Simulation summary

Crystal  Space group  System  Theory  Remark  Atomic volume [Å3/atom]  experiment
In2Al5P6As  #160  (11-20)-plane biaxial strain: +0.75%  PET-OMAD-S (machine-learned potential)  -  22.4  -
α-Sr2VO4  #139  -  PBEsol  -  12.8  volume 13.22 Å³/atom (diffraction)
Sr2CN2H2  #164  -  rev-vdW-DF2  -  16.8  -
CrFe4Ni3  C2  -  r²SCAN  doubtful  11.6  -
ZnAl2Te4  #111  -  r²SCAN  -  30.8  -
Ba4GeTeIBr  Imma  Imma order with 50% unlike pairs  PBEsol  -  40.4  -
WCl3Br  #12  at 2 GPa  HSE06+D3  -  23.1  -
CuNbO3  #12  uniaxially strained by +0.5% along [001]  r²SCAN  -  13.8  unstrained CuNbO3 (C2/m): volume 13.54 Å³/atom (diffraction)
La2Pd4GaAl3  #115  -  LDA+SOC  -  18.7  -
Co3CuAl3  #160  uniaxially strained by -1.5% along [0001]  EAM (force field)  doubtful: it relaxed to a cell whose proportions differ from the given one's by over 8%  13.3  -
Cd2Zn3S3Te2  #160  -  MACE-MPA-0 (machine-learned potential)  -  26.5  -
corundum-type V2O3  R-3c  +0.5% biaxial strain in the (11-20) plane  PBEsol  doubtful  9.4  unstrained V2O3 (R-3c): volume 9.91 Å³/atom (diffraction)
Hf2Zr2S7Se  #156  uniaxially strained by +2% along [0001]  HSE06+D3  -  23.8  -
LiCuSe  #194  -  vdW-DF3-opt2  -  16.6  -
Rh2CuNiAl2  #42  -  PBEsol  -  15.1  -
Ba3Sr3Zn2CdIn3  #44  -  PBEsol  -  32.9  -